First-principles data

[r²SCAN] NaFe3Al9 [C2/m]: mean atomic volume = 15 Å³/atom
[HSE] InS3Sc [I4_1/amd]: computed smallest direct band-gap energy Eg,dir = 2.43 eV, computed band gap with SOC = 2.40 eV
[r2SCAN+rVV10] stannite Cu2ZnSiTe4 [I-42m], (001) surface (remark: may be polar): surface energy = 1.1 J m⁻²
[r²SCAN] Ruddlesden–Popper Ba3O7Zr2: mean atomic volume = 16 Å³/atom
[Boltzmann equation in r2SCAN] HgWN2 [P63/mmc]: r2SCAN BTE coherent share of κ_lat at room temperature = 0.19 %, mean relative phonon linewidth at room temperature (BTE, r2SCAN) = 0.45 %
[r2SCAN+rVV10 with independent particles and HSE06's gap, where absorption reaches 1 per μm] CuS3Sb [P2_1/c] (remark: by direct transitions alone, 0.15 eV above the indirect gap): photon energy at α = 1 × 10⁴ cm⁻¹ = 1.88 eV
[HSE] γ-yttrium pyrosilicate: computed band gap Eg = 6.7 eV
[HSE] Cd4HgTe5 [R3m]: computed smallest direct band-gap energy Eg,dir = 0.97 eV, crystal density = 6.05 g/cm3, ΔE vs. competing phases = 1 meV atom⁻¹ [measured: Cd4HgTe5 (alloy, F-43m): band gap = 1.05 eV (300 K, optical transmission)]
[r²SCAN] CaCoIO6 [P312]: mean atomic volume = 12 Å³/atom
[GGA-PBEsol] La3Pt4 [R-3]: line resistivity at 8 nm linewidth and 300 K (square cross-section) = 64.9 uOhm cm
[Meep, on r2SCAN with the gap of HSE06] BaO6 [C2/c]: extinction ratio of the wire grid at 365 nm = 0.0 dB, wire-grid transmittance T at λ = 365 nm = 97 %
[the Bethe-Salpeter equation (on r2SCAN's bands)] carlfriesite (CaO8Te3): lowest singlet exciton binding energy from the Bethe–Salpeter equation = 0.521 eV, singlet–triplet exchange splitting of the lowest exciton = 228.9 meV, f_osc (first bright exciton, optimal polarization) = 3.8 per nm³, total oscillator strength per unit volume of the lowest-energy bright exciton = 1.28 per nm³, offset above S1 of the lowest singlet exciton that is not optically dark = 134 meV, energy offset ΔE of the lowest optically bright exciton from the lowest singlet state = 219 meV
[HSEsol, of the electrons alone, at long wavelengths] sulvanite-type copper tantalum selenide [P-43m]: n_max − n_min = 0.000, index of refraction = 2.443
[r²SCAN] Ca4Cu [C2/m]: mean atomic volume = 35 Å³/atom
[r²SCAN] CsI6V2 [P-31m]: formation energy from the elements = -1.0 eV per atom
[an optimally tuned hybrid (PBE-based, with a spin-orbit correction)] lithium aluminum selenide [Pna2_1]: computed lowest direct band gap minus fundamental band gap from the optimally tuned hybrid = 0.00 eV
[anisotropic Eliashberg theory in r2SCAN] Al2NiOTi3 [Fd-3m]: Tc (anisotropic Eliashberg, r2SCAN, any SOC correction included) = 0.5 K
[HSE] lithium zinc germanate [Pc]: high-frequency relative permittivity = 2.95, lowest zone-center optical phonon frequency = 120 cm^-1, frequency of the highest optical mode at the Γ point (LO–TO splitting included) = 826 cm^-1
[GGA-PBEsol] zinc-blende aluminum arsenide [F-43m]: largest squared coupling factor of the thickness-shear mode = 0.1 %, max. clamped-film piezoelectric constant e31,f = 0.05 C m⁻², (e31,f²/ε)_max = 0.0 GPa
[r2SCAN, from the optical spectrum] N4Sc3Ti2 [P-3m1]: plasma frequency of the Drude term = 2.92 eV
[a search for other structures (r2SCAN, from learned potentials' guesses)] C2V5 [C2/c]: ΔE from this crystal to the lowest-energy alternative found by structure search = -49 meV atom⁻¹
[Eliashberg theory (on r2SCAN's linear response, with PBEsol's spin-orbit correction)] CaAuSn [Imm2]: electronic heat capacity coefficient calculated with r2SCAN, after any correction for spin-orbit interaction = 3.53 mJ/(mol K²), Tc (anisotropic Eliashberg, r2SCAN, any SOC correction included) = 0.7 K, electron-phonon coupling parameter λel-ph = 0.414, r2SCAN superconducting transition temperature from isotropic Eliashberg theory including any spin-orbit correction = 0.2 K, r2SCAN London penetration depth λL in the clean limit, including any SOC correction = 69 nm, r2SCAN superconducting coherence length in the clean limit, including any spin-orbit correction = 2397 nm
[r²SCAN] TeTi2 [C2/m]: maximum atomic magnetic moment μ_max = 0.60 μ_B, saturation magnetisation μ_0M_s = 0.00 T, magnitude of the spin polarisation of the Fermi-level density of states = 0.00 %, energy gain of the FM state over the most stable alternative spin configuration = -12 meV per magnetic atom
[a search for other structures (r2SCAN, from learned potentials' guesses)] S2Se2Y3 [C2/m]: ΔE from this crystal to the lowest-energy alternative found by structure search = 2 meV atom⁻¹
[r²SCAN] A15 SnTa3: formation energy from the elements = -0.1 eV per atom
[r²SCAN] CuLuS2(0001) surface [P6_3/mmc] (remark: may be polar): surface energy = 1.6 J m⁻²
[r²SCAN] Po2RbSc [R-3m]: κL along the highest-κ direction at room temperature (r2SCAN, BTE) = 2.36 W m-1 K-1
[r²SCAN] Mn3Ti3V2 [Immm]: mean atomic volume = 14 Å³/atom
[r2SCAN, from the Fermi surface] LuCu4Al8 [I4/mmm]: directionally averaged Drude plasma energy = 4.49 eV
[r²SCAN] In2LaPd2 [P2_1/m]: formation energy from the elements = -0.8 eV per atom
[r²SCAN] C2Nb2V [R-3m]: K0 = 247 GPa
[r²SCAN] Zr4C3N [R-3m]: crystal density = 6.70 g/cm3, ΔE vs. competing phases = 7 meV atom⁻¹, cohesive energy per atom = 7.57 eV per atom, density of states at the Fermi level = 0.14 per eV per atom